Computed values

[PBEsol] VWN2 (Imm2), (100) surface, 9.8 Å film: density of states within about 0.2 eV of the Fermi level = 0.468 states/eV per atom
[TPSS] bcc W: volume = 16.0 Å³/atom; vs experimental value: volume 15.85 Å³/atom (diffraction)
[BLYP] FeNiB₂ (010) surface (Amm2), slab thickness = 5.6 Å: density of states within about 0.2 eV of the Fermi level = 0.501 states/eV per atom, spin polarisation near the Fermi level = -25.93 %, largest spin moment on one atom = 1.785 μB
[PBEsol] InGa₃PSb₃ (Cm): volume = 27.7 Å³/atom
[HSE06@PBE] double perovskite Cs2AgInF6 (Fm-3m): calculated band gap = 4.05 eV
[LDA] Mg₂Zn₂SiGeO₈ (Imm2): mean electron effective mass = 0.30 m_e
[PBE] CuPt-ordered GaAlAs₂ (R3m): calculated band gap = 0.61 eV
[PBE+D4] InGaSSe (R3m) (remark: doubtful: it includes the strain energy of another functional's geometry): formation energy = -0.56 eV/atom
[rigid-ion Morse (force field)] Al₂GeSiO₇ (010) surface (Cm), slab thickness = 3.9 Å: surface energy = 2.70 J/m2
[LDA] Sn₃SiO₈ (Cmmm), neutral O vacancy (V(O)) (next to 3 Sn), 24-atom cell, chemical potentials of the pure elements: formation energy = 4.39 eV
[MS2] Cd₂HgS₂Se (112̄0) surface (P3m1), slab thickness = 4.3 Å (remark: doubtful: it includes the strain energy of another functional's geometry): surface energy = 0.26 J/m2
[LDA] TiWGe₂Si₂ (100) surface (C2), slab thickness = 4.2 Å: work function = 4.87 eV
[rev-vdW-DF2] Be₂BrCl₃ (Cm): hole mass (harmonic mean over directions) = 3.321 m_e, shear modulus (Hill average) = 7.61 GPa, Young's modulus (Hill average) = 19.04 GPa, highest zone-centre vibration of the computed cell = 658.3 cm⁻¹, energy of mixing from BeBr2 and BeCl2 in the Ibam structure = 2.785 meV/atom, Poisson's ratio (Hill average) = 0.251
[PBE] TiTaAlC (112̄0) surface (P6₃mc), slab thickness = 6.1 Å: mean distance to the nearest neighbour = 2.232 Å, distance between the film's outermost nuclei = 4.624 Å, shortest distance between two atoms = 2.017 Å
[PBEsol] AlPO₄ (I4̄), Ge atom occupying an Al lattice site (Ge(Al)), 1-in-5 replacement: net spin moment of the cell = 1 μB, largest spin moment on one atom = 0.175 μB
[revPBE] CrNbC₂, (11-20) film, thickness ≈ 7 Å, indices referred to the ordered cell, Hf substituted for the outermost Cr (remark: doubtful): density of states within about 0.2 eV of the Fermi level = 0.555 states/eV per atom